DFT-r2SCAN run on cubic Laves phase TaCo₂ finished: net moment = 1.1 μB per atom
DFT-PBEsol run on VCo₂NiSi₂ (No. 26) finished: net moment = 0.3 μB per atom
DFT-PBEsol run on Mn₂NiAuSb₂ (No. 160), external pressure of 8 GPa finished: net moment = 1.5 μB per atom
DFT-PBEsol run on Ni₅CoSn₂ (No. 38), external pressure of 5 GPa finished: net moment = 0.1 μB per atom
optB86b-vdW run on Pb₂NbRuO₆ (No. 123) finished: net moment = 0.1 μB per atom
PBE+rVV10L+U run on shandite-type Co₃Sn₂S₂, -0.5% (0001) biaxial strain finished: net moment = 0.4 μB per atom [experiment: unstrained Co3Sn2S2 (shandite, R-3m): saturation moment per atom = 0.12 μB (single crystal, 5 K, VSM hysteresis loop with fit)]
DFT-PBE run on gamma-nickel finished: net moment = 0.6 μB per atom [experiment: saturation moment per atom = 0.6 μB (bulk value)]
DFT-PBEsol run on CrFe₄B₂Si (No. 140), external pressure of 5 GPa finished: net moment = 0.7 μB per atom